r2SCAN meta-GGA run on fluorite CdF2 [Fm-3m], +2.4% biaxial strain in the (111) plane finished: calculated smallest direct gap = 3.868 eV [measured: unstrained CdF2 (Fm-3m): smallest direct gap = 8.7 eV]
GGA-PBEsol run on BaO6SrZr2 [Pmm2, #25] finished: formation energy = -3.36 eV per atom
MACE-MPA-0 (machine-learned potential) run on cubic BaF2 [Fm-3m], -3% biaxial strain in the (110) plane finished: volume = 20.2 Å³ per atom [measured: unstrained BaF2 (Fm-3m): volume = 19.86 Å³/atom (diffraction)]
r2SCAN meta-GGA run on BaHfO6SrZr [F-43m, #216], lattice fixed to that of BaSrHfTiO6 finished: mean electron effective mass = 0.47 electron masses